Calculated properties

crystal & symmetry & system & theory & remark & calculated band gap [eV] & experiment \\
\hline
Sr2PdAg & R3m, #160 & - & HSE06 & - & 0.00 & - \\
ReMoB2 & Amm2 & on the lattice of ReCrB2 & PBEsol & - & 0.00 & - \\
TlSiS3 & P-31m, #162 & - & HISS & - & 1.21 & - \\
BaB2HfO6 & R-3c & - & DD-PBE0 & - & 8.02 & - \\
Ag2PbO2 & C2/c & +1.2% biaxial strain in the (010) plane & r²SCAN & - & 1.62 & - \\
SiC (silicon carbide) & Imm2, #44 & biaxial ε∥ = +1.5%, (010) plane & GFN1-xTB (tight binding) & - & 1.32 & unstrained SiC (6H, P63mc): band gap 3.02 eV (low temperature) \\
GeSe (germanium selenide) & P3m1, #156 & - & r2SCANh & - & 0.67 & GeSe (Pnma): band gap 1.0 eV (single crystal, optical absorption) \\
RbPbSbBr2Cl4 & C2, #5 & - & HSE06 & - & 3.62 & - \\
HfSn3SSe7 & P3m1, #156 & biaxial ε∥ = -2.4%, (0001) plane & LDA & doubtful: the gap is so narrow that the bands may be crossed or inverted & 0.02 & - \\
Au3Sn2Pb & R32 & - & HSE12 & - & 0.00 & - \\
Y2Ir3Ga & R-3m, #166 & - & HISS & - & 0.00 & - \\
TiPdGe & P-62m, #189 & uniaxial strain ε = -1% along [11-20] & r²SCAN & - & 0.00 & - \\
CrB4 & Immm & +1.6% biaxial strain in the (001) plane, other dimensions held & vdW-DF3-opt1 & - & 0.00 & - \\
Pt2InZn & Pmmm, #47 & - & LDA & - & 0.00 & - \\
Pb2MgSnSe4 & P2/m, #10 & uniaxial strain ε = +2.25% along [010] & HISS & - & 0.24 & - \\
PdGaSn & F-43m, #216 & - & HSE03 & - & 0.00 & - \\
AuRh & P-6m2, #187 & - & HISS & - & 0.00 & - \\
Sr2CdO3 & Immm, #71 & - & GW (G0W0@r2SCAN) & - & 3.26 & - \\
CoNi2Ga & P4/mmm & - & vdW-DF-cx & - & 0.00 & - \\
SrAg2Se2 & P-3m1, #164 & - & HSE06 & - & 1.46 & - \\
Ti3C2 & C2/m, #12 & - & SCAN & - & 0.00 & - \\
KSbSe2 & C2/c, #15 & - & PBEsol & - & 1.08 & - \\
MgMoO4 (magnesium molybdate) & P2_1/c, #14 & - & HSE06 & - & 6.12 & MgMoO4 (C2/m): band gap 4.97 eV (single crystal, optical absorption edge) \\
CaAl2S4 (calcium thioaluminate) & I422, #97 & - & GW (G0W0@HSE06) & - & 5.60 & CaAl2S4 (Fddd): band gap 4.83 eV (single crystal, 13 K, optical absorption) \\